When Ga16MnBi7S32 (I4) is calculated with r2SCAN meta-GGA, the cell volume per atom is 25 A^3/atom.
We ran r2SCAN+rVV10 on zinc hypophosphite (Zn(H2PO2)2) (Pmma) and found that its total magnetic moment per atom is 0.0 μB/atom.
When Sr2VO4Cl (Pbcm) is calculated with G0W0 with the Bethe-Salpeter equation (from r2SCAN), the calculated optical gap E_opt from G_0W_0 plus the Bethe-Salpeter equation is 4.37 eV, the lowest G₀W₀-BSE excitation energy at Q = 0 is 4.37 eV and the calculated exciton binding energy Eb accounted for in the optical band gap is 2.18 eV.
When K2Sb4S7 (C2/c) is calculated with r2SCAN+rVV10, the cell volume per atom is 27 A^3/atom. When it is measured, the volume is 27.20 Å³/atom (diffraction).
We ran r2SCAN meta-GGA on InZnAgTe3(010) (Cm) and found that its surface energy γ is 0.3 J/m2.
When Mg2AgKF6 (P4/mmm) is calculated with HSE06 hybrid DFT, the calculated minimum direct band gap is 5.57 eV.
When Zr5SiSb3 (P6_3/mcm) is calculated with r2SCAN meta-GGA, the surface energy of the most stable facet and termination is 0.65 J/m2 and the work function ϕ of the energetically favoured termination of the easiest-to-form crystal face is 4.22 eV.
When beta-gallium(III) oxide (C2/m) is calculated with r2SCAN meta-GGA, the r2SCAN high-frequency relative permittivity is 3.77. In experiments on it, the electronic permittivity is 3.57 (β).